With PBE0, we obtain for bismuth phosphate in No. 63 (at 2 gigapascals) a calculated E$_g$^dir of 6.304 eV.
Calculations on Li$_5$HF$_4$ in No. 166 (+2% (0001) biaxial strain) with DFT-HSE06 yield a calculated E$_g$^dir of 6.997 eV.
With DFT-HSE06, we obtain for CdZn3Se4 in P-4m2 (-0.75% biaxial strain in the (110) plane) a calculated E$_g$^dir of 2.011 eV, an E$_{strained}$ − E$_{unstrained}$ of 0.609 meV per atom and an average in-plane stress (tensile positive) of -0.536 GPa. When CdZn3Se4 (alloy, F-43m) is measured, the band gap is 2.46 eV (film, 15 K, photoluminescence).
Calculations on Ga$_2$CdZn$_3$P$_2$N$_8$ in No. 1 with DFT-HSE06 yield a calculated E$_g$^dir of 3.105 eV.
Calculations on RbSnH in P21/m with HSE12 yield a calculated E$_g$^dir of 1.139 eV.
With DD-r2SCANH, we obtain for Ga$_3$GeCN$_3$ in No. 6 (in the Ga$_3$SiCN$_3$ lattice) a calculated E$_g$^dir of 3.993 eV.
Calculations on magnesium tantalate in No. 44 with DFT-r2SCAN yield a calculated E$_g$^dir of 3.574 eV. Experimentally, MgTa2O6 (P42/mnm) has an optical gap of 4.28 eV (at an unstated temperature, from the absorption edge in transmission, on a single crystal).
With DFT-HSE06, we obtain for potassium nitrite in No. 8 a calculated E$_g$^dir of 4.667 eV.
Calculations on Cd$_2$Cs$_2$SPo$_2$ in No. 12 with DFT-PBEsol yield a calculated E$_g$^dir of 1.028 eV.
Calculations on LaSrAsS in No. 160 ([11$\bar{2}$0]–[0001] shear strain: +5.4%) with M06-SX yield a calculated E$_g$^dir of 1.696 eV.
With DFT-HSE06, we obtain for zincblende zinc telluride (+1.2% strain applied along the [110] axis) a calculated E$_g$^dir of 2.174 eV. Experimentally, unstrained ZnTe (sphalerite, F-43m) has a band gap of 2.2 eV.
With DFT-PBEsol, we obtain for GaAl5P3As3 in Pmm2 a calculated E$_g$^dir of 1.070 eV.
With DFT-HSE06, we obtain for Rb$_{2}$TaNbO$_{6}$ in Imm2, #44 (on the lattice of K2TaNbO6) a calculated E$_g$^dir of 3.390 eV.
Calculations on TaLaSr$_2$Se$_6$ in No. 148 with GAM yield a calculated E$_g$^dir of 1.004 eV.
Calculations on lutetium niobate in No. 12 with DFT-HSE06 yield a calculated E$_g$^dir of 5.346 eV.
With DD-r2SCANH, we obtain for strontium carbide in No. 12 a calculated E$_g$^dir of 5.340 eV.